formula	space group	method	remark	atomic volume [Å³/atom]	measured
InGa2S2Se	Cm	rev-vdW-DF2	-	24.9	-
Ba2SrAu3O6 (barium strontium gold oxide)	C2/m	r²SCAN+D3(BJ)-ATM	-	21.8	-
AlB2-type YB2	-	HSEsol	-	11.8	volume 12.12 Å³/atom (diffraction)
Mg2LaAu4Zn	R-3m	r²SCAN+D3(BJ)	-	19.7	-
intermetallic CoNiAl5	Cm	EAM (force field)	doubtful: it relaxed to a cell whose proportions differ from the given one's by over 8%	15.0	-
Co4AsP3S4	Cm	DFT (r2SCAN)	-	13.7	-
IrCoPbO6	P-31m	DFT (r2SCAN)	-	11.5	-
K2SCl4Br2	I4/m	DFT (r2SCAN)	-	27.4	-
ordered Fe3Al0.25Ga0.75	Imm2	DFT (PBEsol)	-	11.6	-
Sc4AsP2S	Cmmm	DFT (r2SCAN)	-	18.9	-
intermetallic Sc3TiNi3Pd	C2/c	PET-OMat-S (machine-learned potential)	-	15.9	-
CsMnBr3	P63/mmc	SOGGA	not the ground state	31.1	volume 32.76 Å³/atom (diffraction)